DFT results

DFT-r2SCAN run on SrAg2GeS3Se in P1 finished: formation energy = -0.87 eV per atom
HSE03 run on hexagonal elemental rhodium in P63/mmc, #194, (0001)-plane biaxial strain: +1% finished: calculated band gap = 0.00 eV [lab value: unstrained Rh (Fm-3m): band gap = 0 eV (a metal, no gap)]
DFT-r2SCAN run on Ba2ZnAl in R3m finished: density of states within about 0.2 eV of the Fermi level = 1.033 states/eV per atom, mean Fermi velocity = 2.440 10⁵ m/s, Drude plasma energy (mean over directions) = 2.537 eV, Drude plasma energy (in the basal plane) = 2.858 eV, resistivity times mean free path, ρλ (mean over directions) = 25.57 10⁻¹⁶ Ω m², resistivity times mean free path, ρλ (in the basal plane) = 21.02 10⁻¹⁶ Ω m²
optB88-vdW run on tetragonal GaYLi2Te4 in I-4, #82 (remark: doubtful: it includes the strain energy of another functional's geometry) finished: formation energy = -0.87 eV per atom
DFT-r2SCAN run on Mn2AuGe in P4/mmm finished: net magnetic moment = 2.06 μB per atom
DFT-PBEsol run on tetragonal ordered Hf1.5Ti0.5MoPt in I4mm, #107 finished: density of states within about 0.4 eV of the Fermi level = 0.659 states/eV per atom, shear modulus (Hill average) = 64.97 GPa, Young's modulus (Hill average) = 174.9 GPa, highest zone-centre vibration of the computed cell = 258.1 cm⁻¹, energy of mixing from Hf2MoPt and Ti2MoPt in the P4/mmm structure = 15.90 meV/atom, Poisson's ratio (Hill average) = 0.346
DFT-PBEsol run on monoclinic aluminum orthotantalate in C2/m, #12 finished: lowest optical phonon at the zone centre (negative if imaginary) = 93.21 cm⁻¹, mean electronic relative permittivity = 3.912, long-wavelength refractive index (mean over directions) = 1.978
DFT-HSE06 run on Y5Mg in P-6m2 finished: density of states within about 0.2 eV of the Fermi level = 1.326 states/eV per atom, shear modulus (Hill average) = 15.75 GPa, Young's modulus (Hill average) = 41.48 GPa, elastic constant C11 = 55.17 GPa, elastic constant C12 = 29.42 GPa, elastic constant C13 = 25.80 GPa
DFT-PBEsol run on ZrAu in P4/nmm finished: volume = 19.3 Å³ per atom
DFT-HSE06 run on Pb3HgS2Te2 in P3m1 finished: formation energy = -0.32 eV per atom
MACE-MPA-0 (machine-learned potential) run on tetragonal InPd2Mg3 in P4/mmm, #123 finished: lowest optical phonon at the zone centre (negative if imaginary) = 61.96 cm⁻¹
DFT-PBEsol run on tetragonal Al8RhTi2 in P4/mmm, #123 finished: elastic constant C33 = 207.5 GPa, elastic constant C44 = 77.20 GPa, Poisson's ratio (Hill average) = 0.257, longitudinal speed of sound in a polycrystal = 7.207 km/s, transverse speed of sound in a polycrystal = 4.122 km/s, elastic Debye temperature = 544.1 K
DFT-r2SCAN run on orthorhombic Pd2Ca2Si in Immm, #71 finished: density = 5.141 g/cm³, mean distance to the nearest neighbour = 2.710 Å, lattice constant a = 4.114 Å, lattice constant b = 5.599 Å, lattice constant c = 9.006 Å, mean distance from the Ca site to its 15 nearest neighbours = 3.320 Å
DFT (LDA) run on cubic ZnRh2Hf in Fm-3m, #225 finished: formation energy = -0.90 eV per atom
DFT-HSE06 run on tetragonal SnNi2In in P4/mmm, #123 finished: formation energy = -0.16 eV per atom
DFT-HSE06 run on ilmenite-type NiMnO3 in R-3, #148 finished: largest spin moment on one atom = 2.700 μB [lab value: ordered moment = 2.2 μB (for Mn, neutron diffraction)]